Simulation summary

According to r2SCAN+rVV10, 2H-tin disulfide has an average volume per atom of 23 Å³/atom. According to DFT-HSE06, BaMgSe2O8 (R-3, No. 148) has an average volume per atom of 14 Å³/atom. According to DFT-PBEsol, CsHg2InSe4 (I222, No. 23) has an average volume per atom of 33 Å³/atom. At the DFT-PBEsol level, ordered ZnS0.8Se0.2 (I-4, No. 82) shows an average volume per atom of 20 Å³/atom. According to SOGGA, Ti2Ni2AlBi (I-42d, No. 122) has an average volume per atom of 16 Å³/atom. At the DFT-PBEsol level, Hf3NiGe2 (Pnma) shows an average volume per atom of 17 Å³/atom. In experiments on Ti3Ga (P63/mmc), the volume is 16.54 Å³/atom (diffraction). According to DFT-PBEsol, Ti3Ga (Pmmn, No. 59) has an average volume per atom of 16 Å³/atom. In experiments on La2Si2O7 (P-1), the volume is 13.17 Å³/atom (diffraction). At the DFT-PBEsol level, lanthanum disilicate (La2Si2O7) (P4_32_12, No. 96) shows an average volume per atom of 14 Å³/atom. According to DFT-PBEsol, ordered MgS0.2Se0.8 (Immm, No. 71) has an average volume per atom of 20 Å³/atom. According to PET-OMAD-S (machine-learned potential), InAl2As2Sb (Cm, No. 8) has an average volume per atom of 26 Å³/atom. At the DFT-PBEsol level, CsSrSb (P4/nmm, No. 129) shows an average volume per atom of 46 Å³/atom. According to DFT-r2SCAN, InAu2Sb (R-3m) has an average volume per atom of 23 Å³/atom.